Calculated properties

Formula  Symmetry  Case  experiment  Theory  Remark  Cell volume per atom [Å³ per atom]
magnesium orthotitanate  C2/m, no. 12  -  -  r²SCAN+D3(BJ)  -  11
C5Si3  Cm, no. 8  -  -  HSE  -  9
Ti3Zn  Pm-3n  -  -  MS-PBEl  -  16
Zr3As4  I-43d, no. 220  -  -  r²SCAN  -  19
KRbAg2Se2  P4mm, no. 99  -  -  GGA-PBEsol  -  26
Ge5C3  Cm, no. 8  biaxially strained by +2% in the (001) plane  -  GFN1-xTB (tight binding)  -  16
SnF4  I41md  -  SnF4 (I4/mmm): volume = 13.01 Å³/atom (diffraction)  GGA-PBEsol  doubtful  14
zinc-blende GaN  F-43m  -3% uniaxial strain along [111]  unstrained GaN (P63mc): volume = 11.52 Å³/atom (diffraction)  PET-OMat-S (machine-learned potential)  -  12
YGaCO  R-3m  -3% uniaxial strain along [1-100]  -  r²SCAN  -  13
HfZr2CN2  Imm2, no. 44  -  -  PET-OMAD-S (machine-learned potential)  -  12
Hf3ZrCN3  P4/mmm, no. 123  -  -  LDA  -  11
Mg2EuAs2  P-3m1  -  -  r²SCAN  -  24
gamma-TiAl  P4/mmm  -  -  HSE  -  16
MgZn3Se3Te  R3m  -  -  GGA-PBEsol  -  25
europium dicarbide  I4/mmm, no. 139  biaxially strained by +2% in the (001) plane  unstrained EuC2 (C2/c): volume = 18.70 Å³/atom (298 K, diffraction)  r²SCAN  -  17
Cd2Zr2Zn  I4/mmm, no. 139  -  -  LDA  -  19
ordered HgSe0.25Te0.75  Pmm2, no. 25  -  -  r²SCAN  -  34
Ti2S3  Immm  -  -  r²SCAN  -  17
Ba2MgO3  Immm, no. 71  -  -  GGA-PBEsol  doubtful: two programs disagree under PBEsol  17
TaTiNb4Si4  P4/m  +0.5% biaxial strain in the (001) plane  -  HSE  -  16
K2FeGeTe4  I-42m, no. 121  -1% [001] uniaxial strain  -  HSE  doubtful: the cell isn't fully relaxed  33
Na3Li3H4At2  C222  -  -  PET-MAD-S 1.6 (machine-learned potential)  -  18
Ti2Pt2InSb  I-42d, no. 122  -  -  r²SCAN  -  20
Si2Ge3C  Imm2, no. 44  biaxially strained by +1% in the (001) plane  -  GGA-PBEsol  -  18